Experiment gives WSSe (R3m) an optical gap of 1.84 eV (film, 1 layer, photoluminescence band centre). WSSe [R3m] was studied in GW (G0W0 from PBE), where its computed E$_{gap}$ equals 1.15 eV.